Simulation summary

Compound & Space group & System & Theory & Result & experiment \\
\hline
tetragonal CsPb$_2$Br$_5$ & - & at the r2SCAN+rVV10 geometry & B3LYP & calculated smallest direct gap 4.49 eV & - \\
diamond cubic Si & Fd-3m & - & AM05 & atomic volume 20.1 Å³ per atom & volume = 20.02 Å³/atom (300 K, diffraction) \\
GdPd$_3$ & No. 221 & - & vdW-DF-cx & cell length a 4.083 Å & a = 4.085 Å (304 K, X-ray diffraction) \\
zinc-blende AlP & F-43m & - & LAK & incompressibility 90 GPa & bulk modulus = 95 GPa \\